Ca5Au4Ga (P4/mmm) by DFT-LDA (remark: doubtful) -> density of states within about 0.2 eV of the Fermi energy 0.690 states/eV per atom
ZrCdMg2 (P4/mmm) by PET-MAD-S 1.6 (machine-learned potential) -> lowest q = 0 optical phonon frequency ν<sub>opt</sub> (minus sign if imaginary) 102.5 1/cm
tetragonal Ti<sub>2</sub>CoAl<sub>5</sub> (No. 123) by PET-OMat-S (machine-learned potential) -> volume per atom 15 Å³/atom
NiMn2TiO6 (R3) by DFT (PBEsol) -> total magnetic moment per atom 0.6 μB/atom
orthorhombic Bi<sub>2</sub>TeO<sub>6</sub> (No. 64), pressurized to 9 GPa by r2SCAN meta-GGA -> reflectance at 589 nm 17.12 %, refractive index at 589 nm 2.411, k (589 nm) 0.000, refractive index at 193 nm 2.594, k (193 nm) 1.425
cubic VMo<sub>3</sub> (No. 225), pressurized to 5 GPa by vdW-DF2 -> B<sub>0</sub> 235 GPa
Cu2Ge3 (P63/mmc) by HSE06 hybrid DFT -> calculated band-gap energy 0.0 eV
SnSiO4 (Cmmm) by HSE06 hybrid DFT -> B<sub>0</sub> 264 GPa
MnFe3Co2Pd2 (Amm2), at 15 GPa by r2SCAN meta-GGA -> total magnetic moment per atom 2.0 μB/atom
tetragonal Ba<sub>2</sub>Cu<sub>4</sub>Sn<sub>3</sub>Bi (No. 115), +2% isotropic strain within the (100) plane by HSE06 hybrid DFT (remark: doubtful) -> density of states within about 0.2 eV of the Fermi energy 0.454 states/eV per atom
MnRh2In (P4/mmm), -1% biaxial strain in the (001) plane by HSE06 hybrid DFT -> density of states within about 0.2 eV of the Fermi energy 0.189 states/eV per atom, spin polarization P close to the Fermi level -15.13 %, highest spin magnetic moment among all atomic sites 4.296 Bohr magnetons, strain energy 2.573 meV atom⁻¹, average of the two in-plane principal stresses (tension taken as positive) -2.698 GPa
rhombohedral InAl<sub>4</sub>P<sub>4</sub>Sb (No. 160) by r2SCAN meta-GGA -> electron band mass 0.35 m0
tetragonal C<sub>4</sub>H<sub>12</sub>Br<sub>2</sub>CuN<sub>20</sub> (No. 104), same cell size and shape as C<sub>4</sub>H<sub>12</sub>Cl<sub>2</sub>CuN<sub>20</sub> by HISS -> highest spin magnetic moment among all atomic sites 0.783 Bohr magnetons
Pt2NiAgCo8 (P2/m) by MACE-MPA-0 (machine-learned potential) -> B<sub>0</sub> 199 GPa
MgCu4P2 (R-3m) by HSE06 hybrid DFT -> density of states within about 0.2 eV of the Fermi energy 0.096 states/eV per atom
cubic strontium aluminum niobate (No. 225), -3% isotropic strain within the (001) plane by AM05 -> electron band mass 0.81 m0
tetragonal Ce<sub>2</sub>MoO<sub>6</sub> (No. 121) by rMS-RPBEl -> total magnetic moment per atom 0.2 μB/atom
tetragonal WPd<sub>8</sub> (No. 139) by r2SCAN meta-GGA -> lattice parameter along the a axis 8.274 angstrom, c-axis lattice parameter 3.926 angstrom, crystal density 12.79 g/cm3, mean nearest-neighbour distance 2.695 angstrom, minimum first-shell distance around W 2.710 angstrom, d<sub>max</sub> from W to its first coordination shell 2.726 angstrom
cubic PuGa<sub>3</sub> (No. 221) by PET-OMat-S (machine-learned potential) -> volume per atom 20 Å³/atom
monoclinic Li<sub>7</sub>Mn<sub>5</sub>O<sub>12</sub> (No. 10), -1% isotropic strain within the (100) plane by MACE-MPA-0 (machine-learned potential) -> strain energy 1.896 meV atom⁻¹, average of the two in-plane principal stresses (tension taken as positive) -3.161 GPa
MgCd2Hg2S5 (R3m), at 6 GPa by TASK -> calculated band-gap energy 1.6 eV
orthorhombic NbNi (No. 51), under uniaxial strain of +2.4% in the [001] direction by DFT (PBEsol) -> volume per atom 14 Å³/atom
orthorhombic ordered Si<sub>0.5</sub>Ge<sub>0.25</sub>Sn<sub>0.25</sub> (No. 25), +1.5% isotropic strain within the (001) plane by DFT-LDA -> strain energy 3.915 meV atom⁻¹, average of the two in-plane principal stresses (tension taken as positive) 1.760 GPa
vacancy-ordered double perovskite Rb<sub>2</sub>SeBr<sub>6</sub> (No. 225), under uniaxial strain of +2.4% in the [111] direction by TASK (remark: doubtful) -> electron band mass 0.60 m0
orthorhombic BaAuGa<sub>2</sub> (No. 63) by HSE12s -> density of states within about 0.2 eV of the Fermi energy 0.426 states/eV per atom
FeMnCo2Pd8 (P-31m) by DFT (PBEsol) -> heat of formation 0.0 eV/atom
LaScOS2 (P4/nmm) by MACE-MPA-0 (machine-learned potential) (remark: without LO-TO splitting) -> highest optical phonon frequency at Γ 532 1/cm
Cs2SiF6 (Fm-3m), +1% biaxial strain in the (111) plane by DFT (PBEsol) -> volume per atom 19 Å³/atom; vs measured: unstrained Cs2SiF6 (Fm-3m): volume = 19.52 Å³/atom (diffraction)
orthorhombic Mg<sub>2</sub>NiO<sub>4</sub> (No. 65) by MACE-MPA-0 (machine-learned potential) -> Voigt–Reuss–Hill shear modulus 56.92 GPa, Hill-averaged Young's modulus 145.2 GPa, Poisson's ratio (Voigt–Reuss–Hill average) 0.275, polycrystalline P-wave velocity 6.907 km/s, transverse wave speed c<sub>T</sub> in a polycrystalline solid 3.847 km/s, Debye temperature from elastic constants 581.2 K
orthorhombic lithium ozonide (No. 44) by PBEsol+D3 -> calculated band-gap energy 0.0 eV
rhombohedral HfSHCl (No. 160) by optB86b-vdW -> calculated band-gap energy 2.3 eV
monoclinic TaSn<sub>2</sub>S<sub>3</sub>Te<sub>2</sub>Se (No. 8) by r2SCAN+rVV10 (remark: doubtful) -> density of states within about 0.2 eV of the Fermi energy 0.328 states/eV per atom